Simulation summary

HSE06 hybrid DFT predicts that Ag2SiS3 (space group P21/c, No. 14) has a calculated Eg^dir of 2.72 eV.
HSE06 hybrid DFT gives MgSrCl4 (space group I41/a, No. 88) a calculated Eg^dir of 6.62 eV.
HSE06 hybrid DFT gives Ag3PSe4 (space group Pmn21, No. 31) a calculated Eg^dir of 1.31 eV, a mass density of 5.50 g/cm3 and a decomposition energy (negative if stable) of -21 meV atom⁻¹.
r2SCANh gives Zr3Zn2O8 (space group P63mc, No. 186) a calculated Eg^dir of 4.80 eV, a calculated electronic band gap Eg with SOC included of 4.76 eV, a mass density of 5.45 g/cm3 and a decomposition energy (negative if stable) of 171 meV atom⁻¹.
HSE06 hybrid DFT gives ZrCu2Cs2Se4 (space group C222, No. 21) a calculated Eg^dir of 2.97 eV.
r2SCAN+rVV10 predicts that Mg2SrSb2 (space group P-3m1, No. 164) has a calculated Eg^dir of 2.12 eV.
HSE06+D3 predicts that PbCaBa (space group Pnma, No. 62) has a calculated Eg^dir of 0.61 eV, a mass density of 5.84 g/cm3 and a decomposition energy (negative if stable) of -49 meV atom⁻¹.
HSE06 hybrid DFT predicts that Al5Sb3Te3 (space group Pmm2, No. 25) has a calculated Eg^dir of 1.61 eV, a calculated electronic band gap Eg with SOC included of 1.43 eV, a mass density of 4.30 g/cm3 and a decomposition energy (negative if stable) of 15 meV atom⁻¹.
HSE06 hybrid DFT gives TaLaBa2O6 (space group C2/m, No. 12) a calculated Eg^dir of 5.23 eV, a mass density of 7.12 g/cm3 and a decomposition energy (negative if stable) of -14 meV atom⁻¹.
B3LYP predicts that K2NiF4-type barium orthoplumbate has a calculated Eg^dir of 3.26 eV, a calculated electronic band gap Eg with SOC included of 2.64 eV, a mass density of 7.09 g/cm3 and a decomposition energy (negative if stable) of -25 meV atom⁻¹. In experiments on it, the band gap is 1.7 eV (tetragonal, powder) and the density is 7.34 g/cm³ (tetragonal).
HSE06+D3 predicts that CuSbS3 (space group R-3) has a calculated Eg^dir of 1.10 eV, a mass density of 4.79 g/cm3 and a decomposition energy (negative if stable) of 43 meV atom⁻¹.
r2SCAN meta-GGA gives In2Lu2Ba3O9 (space group R32, No. 155) a calculated Eg^dir of 2.85 eV.
HSE06 hybrid DFT predicts that ZrSnO4 (space group P2/c) has a calculated Eg^dir of 5.42 eV.
HSE06 hybrid DFT predicts that V3Ca2O8 (space group C2/m, No. 12) has a calculated Eg^dir of 2.68 eV.
HSE06 hybrid DFT gives RaAl(BO3)F2 (space group P-62c) a calculated Eg^dir of 7.86 eV.
HSE06 hybrid DFT gives wurtsalt ZnZrN2 (space group P3m1) a calculated Eg^dir of 3.96 eV, a mass density of 6.26 g/cm3 and a decomposition energy (negative if stable) of -37 meV atom⁻¹.
HSE06 hybrid DFT predicts that InAuS2 (space group P63/mmc, No. 194) has a calculated Eg^dir of 2.06 eV.
HSE06 hybrid DFT predicts that Sr6N3Cl2F (space group P-3m1, No. 164) has a calculated Eg^dir of 2.91 eV.
HSE06 hybrid DFT predicts that ULi4O5 (space group I4/m, No. 87) has a calculated Eg^dir of 4.11 eV and a calculated electronic band gap Eg with SOC included of 3.62 eV.
HSE06 hybrid DFT gives NbZrO4F (space group Pmma, No. 51) a calculated Eg^dir of 3.57 eV, a mass density of 4.88 g/cm3 and a decomposition energy (negative if stable) of 91 meV atom⁻¹.
HSE06 hybrid DFT gives Cd4ZnTe5 (space group I-4) a calculated Eg^dir of 1.61 eV, a mass density of 5.64 g/cm3 and a decomposition energy (negative if stable) of 4 meV atom⁻¹. Experimentally, Cd0.8Zn0.2Te (alloy, F-43m) has an optical gap of 1.57 eV (300 K, transmission cut-on energy, optical transmission).
HSE06 hybrid DFT predicts that Ta4CaO10 (space group P1, No. 1) has a calculated Eg^dir of 1.12 eV.
HSE06 hybrid DFT predicts that Ca2OSe (space group Pmmn) has a calculated Eg^dir of 3.20 eV, a mass density of 3.54 g/cm3 and a decomposition energy (negative if stable) of 48 meV atom⁻¹.
HSE06 hybrid DFT predicts that Sm3AuO6 (space group P-1) (remark: 4f levels left out) has a calculated Eg^dir of 3.58 eV.
HSE06 hybrid DFT predicts that double perovskite OsInSr2O6 has a calculated Eg^dir of 2.57 eV.
HSE06 hybrid DFT predicts that AlBiTeCl4 (space group I-4, No. 82) has a calculated Eg^dir of 2.87 eV.
HSE06+D3 predicts that CdI2-type magnesium bromide (space group P-3m1, No. 164) has a calculated Eg^dir of 5.63 eV, a calculated electronic band gap Eg with SOC included of 5.50 eV, a mass density of 3.99 g/cm3 and a decomposition energy (negative if stable) of -920 meV atom⁻¹. When it is measured, the band gap is 8.2 eV and the density is 3720 kg/m³, or 3.72 g/cm³ (298 K).
r2SCANh predicts that ZrCu2Tl2Te4 (space group C2/m, No. 12) has a calculated Eg^dir of 0.38 eV, a mass density of 7.45 g/cm3 and a decomposition energy (negative if stable) of 1 meV atom⁻¹.
HSE06 hybrid DFT predicts that TiPr2O5 (space group Pnma, No. 62) (remark: 4f levels left out) has a calculated Eg^dir of 5.26 eV and a calculated electronic band gap Eg with SOC included of 5.16 eV.
HSE06 hybrid DFT predicts that MoLuO4 (space group C2/c, No. 15) has a calculated Eg^dir of 1.67 eV.
HSE06 hybrid DFT gives Ca5Si2N6 (space group C2/m, No. 12) a calculated Eg^dir of 3.76 eV.
HSE06 hybrid DFT predicts that alpha-yttrium disilicate has a calculated Eg^dir of 6.68 eV.